Calculated properties

Within hybrid DFT (HSE06), TlGaAl2As4 (I-4) is found to have a computed band-gap energy of 1.39 eV. Within hybrid DFT (HSE06), SrPa2B2O8 (R-3m) is found to have a computed band-gap energy of 1.46 eV. Within DFT (r2SCAN), NaC6 (R3m) is found to have a computed band-gap energy of 0.00 eV. Within r2SCAN+rVV10, CsCl-type potassium iodide is found to have a computed band-gap energy of 4.07 eV. When KI (rocksalt, Fm-3m) is measured, the band gap is 6.0 eV. Nb2CS2 (P3m1) was studied in HSE06+D3, where its computed band-gap energy equals 0.00 eV. Measurements on Nb2CS2 (MXene) find a band gap of 0 eV (a metal, no gap). Within hybrid DFT (HSE06), GaSe2 (Pnnm) is found to have a computed band-gap energy of 0.45 eV. Within DD-RSH-CAM with spin-orbit coupling, BaSr3Sc2Ga2O10 (P1) is found to have a computed band-gap energy of 5.98 eV. Ag2GeS3 (Cmc21) was studied in DFT (r2SCAN), where its computed band-gap energy equals 0.94 eV. In the lab, Ag2GeS3 (Cmc21) shows a band gap of 2.04 eV (powder, UV-vis diffuse reflectance). TlMg2SbO6 (R3) was studied in r2SCAN+rVV10, where its computed band-gap energy equals 2.16 eV. orthorhombic strontium zirconate (Pnma) was studied in hybrid DFT (HSE06), where its computed band-gap energy equals 5.31 eV. Within DFT (r2SCAN), BiPt5Se3 (Pc) is found to have a computed band-gap energy of 0.00 eV. Within hybrid DFT (HSE06), Tl4HgZn5Te8 (C2) is found to have a computed band-gap energy of 1.73 eV. Within hybrid DFT (HSE06), TlBa6Zr6SbO21 (R-3) is found to have a computed band-gap energy of 4.45 eV. Sr6CBi2 (Fm-3m) was studied in hybrid DFT (HSE06), where its computed band-gap energy equals 0.16 eV. BaCuScTe3 (Cmcm) was studied in hybrid DFT (HSE06), where its computed band-gap energy equals 0.91 eV. Within HSE06 with spin-orbit coupling, ZrO2 (zirconia) (Pbcn) is found to have a computed band-gap energy of 5.96 eV. When ZrO2 (phase not stated) is measured, the band gap is 5.8 eV (indirect).